{"compound": "PX-phase TiPbO3", "method": "GGA-PBEsol", "length of lattice vector a [Å]": 12.38, "unit-cell edge length c [Å]": 3.766, "density ρ [g/cm3]": 6.972, "nearest-neighbor distance averaged over all atoms [Å]": 1.914, "measured": "a = 12.385, c = 3.82 Å (293 K, diffraction); TiPbO3 (P4mm): density 7.9 g/cm³ (single crystal)"}
{"compound": "In3GaP2As2", "space_group": "Cm", "system": "-1% biaxial strain in the (001) plane", "method": "GGA-PBE", "length of lattice vector a [Å]": 13.88, "unit cell dimension b [Å]": 4.168, "unit-cell edge length c [Å]": 7.353, "density ρ [g/cm3]": 4.956, "nearest-neighbor distance averaged over all atoms [Å]": 2.523, "shortest bond length from Ga to its first coordination sphere [Å]": 2.438}
{"compound": "VNb2TaO10", "space_group": "Pm, #6", "system": "-1.5% strain applied along the [100] axis", "method": "r²SCAN+D3(BJ)", "length of lattice vector a [Å]": 6.468, "unit cell dimension b [Å]": 3.763, "unit-cell edge length c [Å]": 6.808, "density ρ [g/cm3]": 5.789, "nearest-neighbor distance averaged over all atoms [Å]": 1.816, "shortest bond length from Ta to its first coordination sphere [Å]": 1.807}
{"compound": "YbBaPBr", "space_group": "R3m, #160", "system": "-2.4% strain applied along the [0001] axis", "method": "GGA-PBE", "length of lattice vector a [Å]": 4.471, "unit-cell edge length c [Å]": 22.01, "density ρ [g/cm3]": 5.506, "nearest-neighbor distance averaged over all atoms [Å]": 3.034, "shortest bond length from Yb to its first coordination sphere [Å]": 2.901, "d_max from Yb to its first coordination shell [Å]": 3.208}
{"compound": "PbInPtLi", "space_group": "F-43m, #216", "method": "GGA-PBEsol", "length of lattice vector a [Å]": 6.706, "density ρ [g/cm3]": 11.54, "nearest-neighbor distance averaged over all atoms [Å]": 2.904}
{"compound": "FeNiB2", "space_group": "Amm2", "method": "LDA", "length of lattice vector a [Å]": 3.002, "unit cell dimension b [Å]": 2.807, "unit-cell edge length c [Å]": 7.182, "density ρ [g/cm3]": 7.473, "nearest-neighbor distance averaged over all atoms [Å]": 1.940, "shortest bond length from B to its first coordination sphere [Å]": 1.826}
{"compound": "Ni8GeSi7", "space_group": "Pm, #6", "system": "(100) biaxial strain, ε = -2%", "method": "GGA-PBEsol", "length of lattice vector a [Å]": 5.680, "unit cell dimension b [Å]": 3.263, "unit-cell edge length c [Å]": 10.14, "density ρ [g/cm3]": 6.529, "nearest-neighbor distance averaged over all atoms [Å]": 2.259, "shortest bond length from Ge to its first coordination sphere [Å]": 2.306}
{"compound": "In2CTe", "space_group": "R-3m, #166", "method": "GGA-PBE", "length of lattice vector a [Å]": 3.692, "unit-cell edge length c [Å]": 21.28, "density ρ [g/cm3]": 7.321, "nearest-neighbor distance averaged over all atoms [Å]": 2.629, "shortest bond length from In to its first coordination sphere [Å]": 2.450, "d_max from In to its first coordination shell [Å]": 2.450}
{"compound": "BeS2", "space_group": "Cccm, #66", "system": "(001) biaxial strain, ε = +4.5%", "method": "GGA-PBEsol", "length of lattice vector a [Å]": 5.630, "unit cell dimension b [Å]": 7.823, "unit-cell edge length c [Å]": 5.872, "density ρ [g/cm3]": 1.878, "nearest-neighbor distance averaged over all atoms [Å]": 2.117, "shortest bond length from S to its first coordination sphere [Å]": 2.117}
{"compound": "TaNbV2N4", "space_group": "Pm", "method": "GGA-PBE", "length of lattice vector a [Å]": 7.437, "unit cell dimension b [Å]": 2.872, "unit-cell edge length c [Å]": 7.438, "density ρ [g/cm3]": 9.082, "nearest-neighbor distance averaged over all atoms [Å]": 2.112, "lattice angle β of the conventional cell [deg]": 96.43}
{"compound": "Ge2CO2", "space_group": "I-4m2", "system": "-1.6% biaxial strain in the (001) plane", "method": "PBE+D3(BJ)", "length of lattice vector a [Å]": 3.081, "unit-cell edge length c [Å]": 12.70, "density ρ [g/cm3]": 5.217, "nearest-neighbor distance averaged over all atoms [Å]": 1.837, "shortest bond length from O to its first coordination sphere [Å]": 1.813, "d_max from O to its first coordination shell [Å]": 1.813}
{"compound": "magnetite (Fe3O4)", "system": "-2.4% strain applied along the [111] axis", "method": "GGA-PBE", "remark": "not the ground state; doubtful: the cells may be in different spin or electronic states, so their differences needn't come from the stated change", "length of lattice vector a [Å]": 8.418, "density ρ [g/cm3]": 5.157, "nearest-neighbor distance averaged over all atoms [Å]": 1.956, "shortest bond length from Fe to its first coordination sphere [Å]": 1.901, "d_max from Fe to its first coordination shell [Å]": 2.084, "avg. transverse strain εT [%]": -0.555, "measured": "unstrained Fe3O4 (spinel, Fd-3m): a = 8.39 Å (293 K), density 5.24 g/cm³ (X-ray density)"}
{"compound": "TaTiSiGe", "space_group": "Pmm2, #25", "system": "-1% strain applied along the [010] axis", "method": "r²SCAN", "length of lattice vector a [Å]": 3.572, "unit cell dimension b [Å]": 7.552, "unit-cell edge length c [Å]": 4.680, "density ρ [g/cm3]": 8.668, "nearest-neighbor distance averaged over all atoms [Å]": 2.588, "shortest bond length from Si to its first coordination sphere [Å]": 2.546}
{"compound": "Ga2In2SSe3", "space_group": "P3m1, #156", "system": "(0001) biaxial strain, ε = -1.5%", "method": "PBE+D3(BJ)", "length of lattice vector a [Å]": 3.783, "density ρ [g/cm3]": 5.208, "nearest-neighbor distance averaged over all atoms [Å]": 2.525, "shortest bond length from Se to its first coordination sphere [Å]": 2.482, "d_max from Se to its first coordination shell [Å]": 2.608}
{"compound": "Co2LaBaO6", "space_group": "P4/mmm, #123", "system": "NSP calculation", "method": "GGA-PBEsol", "length of lattice vector a [Å]": 3.804, "unit-cell edge length c [Å]": 7.645, "density ρ [g/cm3]": 7.357, "nearest-neighbor distance averaged over all atoms [Å]": 2.050, "measured": "Co2LaBaO6 (P4/mmm): a = 3.9, c = 7.716 Å (X-ray powder diffraction)"}
{"compound": "InScN2", "space_group": "P4/mmm, #123", "system": "-0.5% strain applied along the [001] axis", "method": "LDA", "length of lattice vector a [Å]": 3.191, "unit-cell edge length c [Å]": 4.537, "density ρ [g/cm3]": 6.749, "nearest-neighbor distance averaged over all atoms [Å]": 2.256, "shortest bond length from N to its first coordination sphere [Å]": 2.256, "d_max from N to its first coordination shell [Å]": 2.269}
{"compound": "NiPdPtFe", "space_group": "Pmmm, #47", "system": "(010) biaxial strain, ε = -3%", "method": "GGA-PBEsol", "length of lattice vector a [Å]": 3.511, "unit cell dimension b [Å]": 3.916, "unit-cell edge length c [Å]": 3.693, "density ρ [g/cm3]": 13.61, "nearest-neighbor distance averaged over all atoms [Å]": 2.548, "shortest bond length from Pt to its first coordination sphere [Å]": 2.548}
{"compound": "SrHfO3", "space_group": "Imma", "system": "-1% uniaxial strain along [100]", "method": "GGA-PBEsol", "length of lattice vector a [Å]": 5.698, "unit cell dimension b [Å]": 8.097, "unit-cell edge length c [Å]": 5.797, "density ρ [g/cm3]": 7.800, "nearest-neighbor distance averaged over all atoms [Å]": 2.151, "shortest bond length from Sr to its first coordination sphere [Å]": 2.500, "measured": "unstrained SrHfO3 (orthorhombic perovskite, Pnma): density 7.6 g/cm³"}
{"compound": "MoW3O12", "space_group": "Cm, #8", "system": "-1.2% strain applied along the [100] axis", "method": "r²SCAN", "length of lattice vector a [Å]": 10.60, "unit cell dimension b [Å]": 10.77, "unit-cell edge length c [Å]": 3.925, "density ρ [g/cm3]": 6.223, "nearest-neighbor distance averaged over all atoms [Å]": 1.786, "shortest bond length from Mo to its first coordination sphere [Å]": 1.723}
{"compound": "CuNi2Co", "space_group": "P4mm, #99", "system": "(001) biaxial strain, ε = -3%", "method": "GGA-PBE", "length of lattice vector a [Å]": 2.418, "unit-cell edge length c [Å]": 7.424, "density ρ [g/cm3]": 9.174, "nearest-neighbor distance averaged over all atoms [Å]": 2.418, "shortest bond length from Co to its first coordination sphere [Å]": 2.418, "d_max from Co to its first coordination shell [Å]": 2.579}
{"compound": "Ba2ZrTiO6", "space_group": "Pmm2", "system": "+1.6% uniaxial strain along [100]", "method": "GGA-PBEsol", "length of lattice vector a [Å]": 4.168, "unit cell dimension b [Å]": 8.080, "unit-cell edge length c [Å]": 4.146, "density ρ [g/cm3]": 6.063, "nearest-neighbor distance averaged over all atoms [Å]": 2.143, "shortest bond length from O to its first coordination sphere [Å]": 1.820}
{"compound": "SnSi5", "space_group": "C2/m", "system": "-1.5% biaxial strain in the (100) plane", "method": "LDA", "length of lattice vector a [Å]": 13.18, "unit cell dimension b [Å]": 3.887, "unit-cell edge length c [Å]": 11.03, "density ρ [g/cm3]": 3.356, "nearest-neighbor distance averaged over all atoms [Å]": 2.356, "shortest bond length from Si to its first coordination sphere [Å]": 2.286}
{"compound": "NiCo2FeB4", "space_group": "Pm, #6", "method": "GGA-PBEsol", "length of lattice vector a [Å]": 3.902, "unit cell dimension b [Å]": 3.048, "unit-cell edge length c [Å]": 5.105, "density ρ [g/cm3]": 7.540, "nearest-neighbor distance averaged over all atoms [Å]": 1.947, "lattice angle β of the conventional cell [deg]": 91.01}
{"compound": "beta-Sn3N4", "method": "GGA-PBE", "length of lattice vector a [Å]": 8.939, "unit-cell edge length c [Å]": 3.472, "density ρ [g/cm3]": 5.698, "nearest-neighbor distance averaged over all atoms [Å]": 2.052, "measured": "Sn3N4 (γ, spinel, Fd-3m): density 7.42 g/cm³"}